Formula & Symmetry & Case & Method & Remark & Calculated VBM–CBM gap [eV] & observed \\
\hline
La₂Mn₂O₃Se₂ & I4/mmm, no. 139 & (100) facet, 4.0-Å-thick slab & GGA-PBEsol & not the ground state & 0.3 & bulk La2Mn2O3Se2 (I4/mmm): optical gap 1.56 eV (single crystal, dark exciton) \\